In2GaP3 (No. 156), (11-20) slab, 4.1 Å thick film
functional: HSE06@PBE
E_vac − E_VBM: 5.87 eV

ThSb2 (No. 129)
functional: DFT (r2SCAN)
electronic density of states near the Fermi level (within about 0.2 eV): 0.372 states/eV per atom

ordered Hf0.5Ti0.5NCl (No. 25)
functional: MACE-MPA-0 (machine-learned potential)
remark: doubtful: it includes the strain energy of another functional's geometry
formation energy: -1.76 eV atom⁻¹

TaNbC2 (R-3m), Mo substituting for Nb, 1 in 7
functional: MACE-MPA-0 (machine-learned potential)
substitution energy E_sub: 1.13 eV

ordered Bi2S1.5Te1.5 (No. 8), (010) slab, 4.2 Å thick film
functional: DFT (r2SCAN)
calculated direct band gap: 1.711 eV
measured: bulk Bi2S1.5Te1.5 (alloy, R-3m): band gap 0.2 eV (ARPES at 10-80 K)

ZrGeO4, film with its surfaces parallel to the (001) planes, thickness ≈ 11 Å, Se substituted for the outermost O
functional: DFT-PBEsol
E_vac − E_VBM: 4.87 eV

chalcopyrite CuInS2 (No. 122), (110) slab, 3.9 Å thick film
functional: DFT-PBEsol
surface energy γ: 0.43 J/m^2

GaAl2P3 (P3m1), (11-20) surface, 5.8 Å film
functional: DFT (LDA)
surface energy γ: 1.12 J/m^2

BeGeAsP (No. 6)
functional: DFT (r2SCAN)
remark: doubtful: it includes the strain energy of another functional's geometry
excess enthalpy over a mechanical mixture of R3m BeGeAs2 and R3m BeGeP2: 7.526 meV per atom

TiNbMn2Fe2 (No. 36)
functional: PET-OMat-S (machine-learned potential)
formation energy: -0.23 eV atom⁻¹

YSc4N5 (No. 12)
functional: PET-OMat-S (machine-learned potential)
mean atomic volume: 12.2 Å³ per atom

ordered Ge0.1875Si0.8125 (No. 1), aluminum at the silicon position (Al_{Si}) (site 4 of 13), substitution level 1/26
functional: DFT-PBE
remark: doubtful: it includes the strain energy of another functional's geometry
substitution energy E_sub: 0.69 eV